Computed values

LiNbO3-type magnesium metasilicate / GGA-PBE / C13 98.87 GPa / C33 359.7 GPa / C44 126.0 GPa / isotropic Poisson ratio (VRH) 0.235 / longitudinal wave velocity of the polycrystalline aggregate 10.14 km/s / transverse elastic wave velocity in the polycrystal 5.968 km/s; vs experiment: MgSiO3 (bridgmanite, Pnma): transverse speed of sound 6.69 km/s; MgSiO3 (enstatite, Pbca): Poisson's ratio 0.22; MgSiO3 (perovskite, Pnma): longitudinal speed of sound 10.93 km/s (isotropic aggregate value)
Tl2SnPbI6 (P4/mmm) / GGA-PBEsol / mass density 5.411 g cm⁻³ / mean nearest-neighbor separation 3.299 angstrom / length of lattice vector a 8.647 angstrom / lattice parameter c 6.141 angstrom / mean bond length between the Tl site and its 12 nearest neighbours 4.330 angstrom
MgCdZn$_2$S$_4$ (P3m1) / GGA-PBE / formation energy from the elements -0.9 eV per atom
LuScFe$_4$O$_8$ (C2/m) / GGA-PBEsol (remark: not the ground state) / volume per atom 12 Å³ per atom
Na2MgVF7 (Imma) / PBE+U / largest single-site spin moment (m$_{max}$) 1.900 μB
Nb$_3$Rh (Pm$\bar{3}$n), +3% strain applied along the [110] axis / GGA-PBE / volume per atom 17 Å³ per atom; vs experiment: unstrained Nb3Rh (Pm-3n): volume 16.73 Å³/atom (diffraction)
SrZnAsI (Pmm2) / PBE+D3(BJ) / volume per atom 38 Å³ per atom
Cu2AsBr (P3m1), under uniaxial strain of -3% in the [11-20] direction / GGA-PBEsol / volume per atom 20 Å³ per atom